{"compound": "rhombohedral Cd2HgZnTe4", "space_group": "R3m", "method": "PET-MAD-S 1.6 (machine-learned potential)", "average volume per atom [Å3/atom]": 33.6}
{"compound": "monoclinic ZnCdSn3O8", "space_group": "Cm", "method": "PBEsol+D3(BJ)", "average volume per atom [Å3/atom]": 13.0}
{"compound": "hexagonal TaNi2", "space_group": "P6/mmm", "method": "rMS-RPBEl", "average volume per atom [Å3/atom]": 12.8, "measured": "TaNi2 (I4/mmm): volume = 13.11 Å³/atom (diffraction)"}
{"compound": "monoclinic AgCd2InSe4", "space_group": "Cm", "method": "r2SCAN+D3(BJ)-ATM", "average volume per atom [Å3/atom]": 28.1}
{"compound": "trigonal KTlHfF6", "space_group": "P312", "method": "PET-MAD-S 1.6 (machine-learned potential)", "average volume per atom [Å3/atom]": 19.6}
{"compound": "CsPSO2", "space_group": "Immm", "method": "MACE-MPA-0+D3(BJ) (machine-learned potential)", "average volume per atom [Å3/atom]": 24.1, "measured": "CsPSO2 (P21/c): volume = 23.69 Å³/atom (diffraction)"}
{"compound": "tetragonal CoGa2", "space_group": "P4/mmm", "system": "+2% biaxial strain in the (110) plane", "method": "r2SCAN", "average volume per atom [Å3/atom]": 14.9}
{"compound": "tetragonal Pb2GaNbO6", "space_group": "I4/m", "method": "r2SCAN", "average volume per atom [Å3/atom]": 12.5}
{"compound": "rhombohedral Ge2GaSbSe5", "space_group": "R3m", "method": "rVV10", "average volume per atom [Å3/atom]": 25.4}
{"compound": "cubic SrYIr4", "space_group": "F-43m", "method": "HISS", "average volume per atom [Å3/atom]": 18.1}
{"compound": "rhombohedral Ga4PAs2Sb", "space_group": "R3m", "method": "r2SCAN", "average volume per atom [Å3/atom]": 23.6}
{"compound": "trigonal Cs3RbNa2P2", "space_group": "P3m1", "method": "HSE06", "remark": "doubtful: it relaxed to a cell whose proportions differ from the given one's by over 8%", "average volume per atom [Å3/atom]": 40.4}
{"compound": "RhNiCuGa", "space_group": "F-43m", "method": "HSE06", "average volume per atom [Å3/atom]": 12.3}
{"compound": "alpha-AlH3", "method": "PET-OMAD-S (machine-learned potential)", "average volume per atom [Å3/atom]": 8.0, "measured": "AlH3 (Pnnm): volume = 9.52 Å³/atom (293 K, diffraction)"}
{"compound": "trigonal La3As2Sb", "space_group": "P-3m1", "method": "HSE06", "average volume per atom [Å3/atom]": 31.2}
{"compound": "rhombohedral LiCdTeI", "space_group": "R3m", "method": "LDA", "average volume per atom [Å3/atom]": 31.7}
{"compound": "monoclinic Y2Ag2Sn", "space_group": "P2/m", "method": "HSE06", "average volume per atom [Å3/atom]": 23.9}
{"compound": "orthorhombic Ta4Pd3Pt3", "space_group": "Cmmm", "method": "MACE-MPA-0 (machine-learned potential)", "average volume per atom [Å3/atom]": 16.3}
{"compound": "tetragonal Ta3Se2", "space_group": "I4/mmm", "method": "rVV10", "remark": "doubtful", "average volume per atom [Å3/atom]": 20.3}
{"compound": "tetragonal YCo2Si2", "space_group": "I4/mmm", "method": "WC", "average volume per atom [Å3/atom]": 14.3}
{"compound": "TiAlCu2", "space_group": "P4/nmm", "method": "MACE-MPA-0 (machine-learned potential)", "average volume per atom [Å3/atom]": 13.9, "measured": "TiAlCu2 (Fm-3m): volume = 13.66 Å³/atom (diffraction)"}
{"compound": "rhombohedral NaHSe", "space_group": "R-3m", "method": "r2SCAN", "average volume per atom [Å3/atom]": 19.2}
{"compound": "NaZnAsO4", "space_group": "I-4", "method": "SevenNet-l3i5 (machine-learned potential)", "average volume per atom [Å3/atom]": 15.2}
{"compound": "rhombohedral SrNiAuCd", "space_group": "R3m", "system": "+3% biaxial strain in the (11-20) plane", "method": "LDA", "average volume per atom [Å3/atom]": 22.5}